Formula & Symmetry & System & Method & Remark & Result & experiment \\
\hline
B$_{6}$P & R$\bar{3}$m, no. 166 & +2.4% biaxial strain parallel to (0001), zero out-of-plane strain & DFT (PBEsol) & - & electron effective mass m* 0.37 m0 & - \\
hcp Ag & P6$_{3}$/mmc, no. 194 & under 4.5 GPa & SCC-DFTB (tight binding) & without LO-TO splitting & maximum zone-center phonon frequency (no LO-TO splitting) 110 cm⁻¹ & - \\
L12 Pd$_{3}$La & Pm$\bar{3}$m, no. 221 & - & DFT (PBEsol) & without LO-TO splitting & maximum zone-center phonon frequency (no LO-TO splitting) 159 cm⁻¹ & - \\
Zn$_{5}$Sr & P6/mmm, no. 191 & - & DFT (PBEsol) & - & incompressibility 66 GPa & - \\
InGa$_{2}$P$_{3}$ & I$\bar{4}$m2, no. 119 & - & RPBE & - & calculated band gap E$_{g}$ 1.52 eV & - \\
bcc Na & - & - & PET-MAD-S 1.6 (machine-learned potential) & - & V/N 37.6 Å³/atom & volume 37.71 Å³/atom (5 K, diffraction) \\
BaGe$_{2}$ & P$\bar{3}$m1, no. 164 & - & DFT (PBEsol) & - & V/N 26.9 Å³/atom & BaGe2 (I41/amd): volume 27.76 Å³/atom (diffraction) \\
AuCu3-type Pd$_{3}$Sc & - & - & r2SCAN meta-GGA & - & DOS within ~0.2 eV of E$_{F}$ 0.617 states/eV per atom; average electron speed at the Fermi level 3.995 10⁵ m/s & - \\